Simulation summary

compound & symmetry & lab value & theory & volume [Å³/atom] \\
\hline
berlinite aluminum phosphate & P3_221, no. 154 & volume = 12.89 Å³/atom (diffraction) & PBE & 13.8 \\